| crystal | space group | case | experiment | method | remark | room-temperature resistivity [micro-ohm cm] |
|---|---|---|---|---|---|---|
| CaCuC₂ | No. 38 | - | - | DFT (PBEsol) | - | 41.2 |
| BaLa | No. 164 | fixed BaSr cell | - | DFT (PBEsol) | doubtful | 268.1 |
| NbRh₇ | No. 225 | - | - | DFT (PBEsol) | - | 10.3 |
| Ti₂CB | No. 164 | - | - | r2SCAN meta-GGA | - | 13.7 |
| Ti₄Mo₃Rh | No. 47 | - | - | DFT (PBEsol) | - | 24.1 |
| ZrTiHfN₃ | No. 44 | - | - | DFT (PBEsol) | - | 19.2 |
| BaMgAg | No. 129 | - | - | r2SCAN meta-GGA | - | 39.8 |
| WTi₂C₃ | No. 8 | fixed WMo₂C₃ cell | - | r2SCAN meta-GGA | doubtful | 182.1 |
| Ti₃In₂Al | No. 123 | - | - | DFT (PBEsol) | - | 24.0 |
| LaNiCuSi2 | I-4m2 | on the lattice of ZrNiCuSi2 | - | r2SCAN meta-GGA | - | 22.3 |
| CaLa₂Se₃ | No. 164 | fixed BaLa₂Se₃ cell | - | DFT (PBEsol) | - | 53.3 |
| Ta₂Pd | No. 140 | - | - | r2SCAN meta-GGA | - | 67.7 |
| Ru₂RhCo | No. 10 | - | - | DFT (PBEsol) | - | 8.3 |
| TaW2 | Cmme | - | - | r2SCAN meta-GGA | - | 8.6 |
| W5TiN6 | P-6m2 | - | - | DFT (PBEsol) | - | 63.9 |
| CoGaSn | No. 216 | - | - | r2SCAN meta-GGA | - | 14.2 |
| YPdAlSi2 | I-4m2 | - | - | DFT (PBEsol) | - | 33.6 |
| Mg₂Pd | No. 140 | - | - | DFT (PBEsol) | - | 7.5 |
| bcc vanadium | - | -0.75% strain applied along the [111] axis | unstrained V (bcc, Im-3m): resistivity = 19.6 μΩ cm (293 K) | DFT (PBEsol) | - | 24.4 |
| Y₂PdGa | No. 38 | - | - | r2SCAN meta-GGA | - | 95.6 |
| YCu₃Ge | No. 99 | fixed YPt₃Ge cell | - | DFT (PBEsol) | - | 61.1 |
| MoRhAl | No. 107 | - | - | r2SCAN meta-GGA | - | 33.0 |
| AgAlSn | No. 216 | fixed PtAlSn cell | - | DFT (PBEsol) | - | 14.2 |
| Mg₂WPt₃ | No. 123 | - | - | DFT (PBEsol) | - | 8.8 |
| Ta | Im-3m | - | resistivity = 12.6 μΩ cm (273 K) | DFT (PBEsol) | - | 12.5 |
| NbNiSi | No. 129 | - | - | r2SCAN meta-GGA | - | 23.8 |
| PdAuSn₄ | No. 123 | - | - | r2SCAN meta-GGA | - | 16.6 |
| Zr₂CN | No. 58 | - | - | r2SCAN meta-GGA | - | 39.4 |
| Y2Ni2Sn | Immm | - | - | DFT (PBEsol) | - | 36.1 |
| CuAg₃In₂ | No. 10 | - | - | DFT (PBEsol) | doubtful: it relaxed to a cell whose proportions differ from the given one's by over 8% | 7.4 |
| PdNiSi₄ | No. 166 | - | - | DFT (PBEsol) | - | 20.0 |
| Mg2LaCu2 | I4/mmm | on the lattice of Mg2LaPt2 | - | r2SCAN meta-GGA | - | 16.3 |